First-principles data

Within r2SCAN meta-GGA, In$_{2}$Al$_{3}$N$_{5}$ (#160) (external pressure of 20 GPa) is found to have a lowest zone-center optical phonon frequency (negative if imaginary) of 53.22 cm⁻¹, a mean electronic dielectric constant ε$_{∞}$ of 5.134 and a n$_{avg}$ (long-wavelength limit, mean over directions) of 2.266.

Li2YAlO4 (I-42m) was studied in DFT (PBEsol), where its lowest zone-center optical phonon frequency (negative if imaginary) equals 195.2 cm⁻¹, its mean electronic dielectric constant ε$_{∞}$ equals 3.696, its n$_{avg}$ (long-wavelength limit, mean over directions) equals 1.923 and its optical birefringence (extraordinary minus ordinary) equals 0.009.

In$_{2}$MnHgF$_{6}$ (#225) was studied in MACE-MPA-0 (machine-learned potential), where its lowest zone-center optical phonon frequency (negative if imaginary) equals -57.57 cm⁻¹.

Within DFT (PBEsol), MnP-type PdSi ((100) plane strained biaxially by -3.6%) is found to have a lowest zone-center optical phonon frequency (negative if imaginary) of 97.82 cm⁻¹.

Within rVV10, SnGeSeTe (P21/m) (+2% uniaxial strain along [010], other dimensions held) is found to have a lowest zone-center optical phonon frequency (negative if imaginary) of 21.94 cm⁻¹.

Sr2Au3Ge (R-3m) (+1.5% biaxial strain in the (0001) plane) was studied in HISS, where its lowest zone-center optical phonon frequency (negative if imaginary) equals 32.08 cm⁻¹.

Within DFT (PBEsol), In$_{2}$GaP$_{3}$ (#119) ((001) plane strained biaxially by -1.5%) is found to have a lowest zone-center optical phonon frequency (negative if imaginary) of 59.69 cm⁻¹, a κ$_{l}$,avg (300 K) of 37.92 W/m-K, a κ$_{ph}$(300 K) perpendicular to the c axis of 41.17 W/m-K and an average lattice thermal conductivity of the isotopically pure crystal at 300 K of 38.83 W/m-K.

WRuAg2 (I-4m2) was studied in HSE06 hybrid DFT, where its lowest zone-center optical phonon frequency (negative if imaginary) equals 92.86 cm⁻¹.

beta-Ge$_{3}$N$_{4}$ (ε$_{biax}$ = -3% in the (10-10) plane, all other strains zero) was studied in DFT (PBEsol), where its lowest zone-center optical phonon frequency (negative if imaginary) equals 76.41 cm⁻¹, its mean electronic dielectric constant ε$_{∞}$ equals 4.962 and its n$_{avg}$ (long-wavelength limit, mean over directions) equals 2.228. Experimentally, unstrained Ge3N4 (Fd-3m) has a refractive index of 2.4 (Brillouin scattering combined with laser ultrasonics).

SiC (#12) (under uniaxial strain of -2.4% in the [100] direction) was studied in DFT (PBEsol), where its lowest zone-center optical phonon frequency (negative if imaginary) equals 210.7 cm⁻¹.

LiCdPTe$_{4}$ (#82) (under uniaxial strain of -0.8% in the [110] direction) was studied in HSE06 hybrid DFT, where its lowest zone-center optical phonon frequency (negative if imaginary) equals 27.74 cm⁻¹.

Sr2CuGa3 (Pmm2) was studied in PET-OMAD-S (machine-learned potential), where its lowest zone-center optical phonon frequency (negative if imaginary) equals 73.39 cm⁻¹.